DFT results

hybrid DFT (HSE06) gives a substitutional Fe impurity at the Pd site (Fe_Pd) (site 3 of 4) in Pd9NiIn2 in P4/mmm (1 in 18) (remark: doubtful: the cells may be in different spin or electronic states, so their differences needn't come from the stated change) a density of states N(E) averaged over approximately EF ± 0.4 eV of 0.430 states/eV per atom, a spin polarization P close to the Fermi level of -18.24 % and a net μ_spin per cell of 7.916 μB. hybrid DFT (HSE06) gives the (100) surface plane of La4RuIr in Cmmm (18.8 Å film) a density of states N(E) averaged over approximately EF ± 0.2 eV of 0.440 states/eV per atom. HISS predicts that a substitutional Al impurity at the Cu site (Al_Cu) (next to 4 Cu and 8 Rh) in Rh4Cu5 in I4/mmm (1 in 15) has a density of states N(E) averaged over approximately EF ± 0.4 eV of 0.514 states/eV per atom. DFT (LDA) predicts that neutral Ni on the P site (Ni_P) in Ni2PO5 in Fddd (32-atom cell, from the pure elements) (remark: doubtful: it includes the strain energy of another functional's geometry) has a defect formation enthalpy ΔHf of 5.6 eV. DFT (r2SCAN) gives a neutral missing C atom (V_C) in Li2CO3 in P63/mcm (36-atom cell) a theoretical max. energy gap near EF of 3.627 eV and a theoretical electronic gap between occupied and empty levels of 3.627 eV. In experiments on undoped Li2CO3 (C2/c), the optical gap is 7.5 eV (roughly, between 7.1 and 7.6 eV by the onset's assumed shape, at 295 K, by reflection electron energy loss spectroscopy). HISS predicts that a (001) film of MoIrAl (about 11 Å thick ({10-10} on the underlying hexagonal axes)) has a work function φ of 5.1 eV. DFT-PBEsol gives neutral Co on the Nb site (Co_Nb) in NbCo2Cu in Fm-3m (32-atom cell) a density of states N(E) averaged over approximately EF ± 0.4 eV of 0.786 states/eV per atom, a spin polarization P close to the Fermi level of -16.68 %, a net μ_spin per cell of 3.931 μB and a maximum spin magnetic moment on a single atom of 1.887 μB. optB88-vdW gives the (110) surface plane of TiPt2Cu in P4/mmm (9.1 Å film) a density of states N(E) averaged over approximately EF ± 0.2 eV of 0.397 states/eV per atom. DFT (r2SCAN) predicts that Ce substituting for La in MgLa2Si2 in P4/mbm (1 in 12) (remark: doubtful: it includes the strain energy of another functional's geometry) has a substitutional energy of 0.3 eV. r2SCAN+rVV10 predicts that an ultrathin sheet of SrGe2As2 in R-3m (3 layers) has a cleaving energy of 0.8 J m-2. DFT-PBEsol predicts that the (100) surface plane of GaAs in P42/mnm (13.8 Å film) has an electron affinity (EA) of 4.2 eV. Measurements on GaAs (F-43m) find an electron affinity of 4 eV (single crystal, (100) face, photoemission yield spectroscopy). TPSS gives Sb substituting for Sn (3-fold site) in Sn2Ge2STe3 in R3m (1 in 8) a theoretical max. energy gap near EF of 0.347 eV and a theoretical electronic gap between occupied and empty levels of 0.000 eV. EAM (force field) predicts that the (001) surface plane of AgCu2Al in Pmmn (14.0 Å film) has a surface energy of 1.2 J m-2. PET-OMat-S (machine-learned potential) gives a neutral Ag vacancy in Ca2Pd3Ag in R-3m (24-atom cell, from the pure elements) a defect formation enthalpy ΔHf of 1.4 eV. r2SCAN+SOC gives the (010) surface plane of Be2Zn3SSe4 in Cm (7.6 Å film) (remark: doubtful: it includes the strain energy of another functional's geometry) a surface energy of 0.4 J m-2. vdW-DF-cx predicts that a substitutional Hg impurity at the Ag site (Hg_Ag) in AgNCO in P21/m (1 in 8) has a net μ_spin per cell of 1 μB and a maximum spin magnetic moment on a single atom of 0.399 μB.